Simulation summary

compound  space group  system  method  remark  calculated direct band gap [eV]  observed
α-quartz BeF2  P3121  (0001) surface, 12.2 Å film  r2SCAN  -  7.945  -
CdHgS2  -  (11-20) film, about 8 Å thick, with selenium in place of the outermost sulfur  PBE  -  1.452  -
w-InN (10-10) surface  -  9.2 Å thick film  HSE06  -  1.027  bulk InN (P63mc): band gap 0.7 eV (photoluminescence)
monoclinic HfO2  P21/c  -  PBEsol  -  3.977  smallest direct gap 5.61 eV (monoclinic, powder, 300 K, diffuse reflectance)
YScAlN3  P3m1  (11-20) surface, 8.0 Å film  HSE06  -  1.959  -
MgGeN2  P3m1  -  HSE06+D3(BJ)  -  1.364  MgGeN2 (Pna21): band gap 4.28 eV (film, optical transmittance)
Al2NP (11-20) surface  R3m  3.5 Å thick film  HSE06  -  3.722  -
Ga3NPAs  Cm  (010) surface, 5.5 Å film  vdW-DF-cx  -  0.959  -
WSSe  R3m  sheet, 1 layer  LDA  -  1.799  WSSe (alloy, P63/mmc): optical gap 1.77 eV (1 layer, micro-photoluminescence peak)
Al2O3 (11-20) surface  R3m  9.1 Å thick film  HSE06@PBE  -  5.108  bulk Al2O3 (R-3c): band gap 8.8 eV
Hf2SSe3  P-3m1  sheet, 2 layers thick  HSE06@PBE  -  1.422  bulk Hf2SSe3 (alloy, P-3m1): band gap 1.35 eV (300 K, optical absorption edge)
Al2InGa3Sb6 (010) surface  Cm  19.7 Å thick film  HSE03  -  0.957  -
ZrSnS2Se2  Pm  sheet, 2 layers thick  HSE03  doubtful: the gap is so narrow that the bands may be crossed or inverted  0.861  -
LiPN2  I-42d  -  HSE06@PBE  -  5.988  -
Hf2TiS6  C2/m  sheet, 1-layer slab  rSCAN  -  0.863  -
Mo2S3Se  C2/m  sheet, 1-layer slab  LDA  -  1.779  -
beta-KBiS2 (11-20) surface  -  8.2 Å thick film  HSE06@PBE  -  2.742  bulk KBiS2 (alloy, Fm-3m): band gap 1.23 eV (diffuse reflectance)
Ca2PbF6 (10-10) surface  P-3m1  10.4 Å thick film  RPBE  -  4.813  -
SnSSe  C2/m  sheet, 1-layer slab  r2SCAN+rVV10  -  1.378  -
SnGeTe2 (010) surface  Cm  6.5 Å thick film  HSE06  -  0.784  -
cubic GaAs  -  -  HSE06@PBE  -  0.865  band gap 1.42 eV (zincblende, 300 K, spectroscopic ellipsometry)
GeSiO4 (001) surface  P21/c  9.4 Å thick film  PBEsol  -  2.595  -
β-Ge3N4  P63/m  (0001) surface, 4.6 Å film  HSE06@PBE  -  1.609  -
rhombohedral SbI3  R-3  sheet, 1 layer  HSE06  -  2.909  bulk SbI3 (R-3): band gap 2.2 eV
zinc-blende CdSe  F-43m  -  PBE0@PBE  -  2.155  band gap 1.7 eV (sphalerite, 300 K, direct)
HgZnTe2 (11-20) surface  R3m  8.9 Å thick film  HSE06  -  1.829  -
AsP  C2  sheet, 3 layers  HSEsol  -  0.546  bulk P0.5As0.5 (alloy, Cmce): band gap 0.26 eV (absorption edge from polarised infrared reflection)
InS  P63/mmc  sheet, 1 layer  HSE06@PBE  -  2.717  bulk InS (β, orthorhombic): smallest direct gap 2.58 eV
Ga5As4Sb (100) surface  Imm2  8.2 Å thick film  PBE  -  0.916  -
AgCuS  Cmcm  -  PBEsol  doubtful: the gap is so narrow that the bands may be crossed or inverted  0.297  AgCuS (room-temperature orthorhombic (beta), Cmc21): band gap 0.9 eV (optical diffuse reflectance)
PbZrBr6  P312  sheet, 1-layer slab  rev-vdW-DF2  -  2.694  -
K4ZnP2 (11-20) surface  R-3m  5.7 Å thick film  HSE06@PBE  -  1.118  -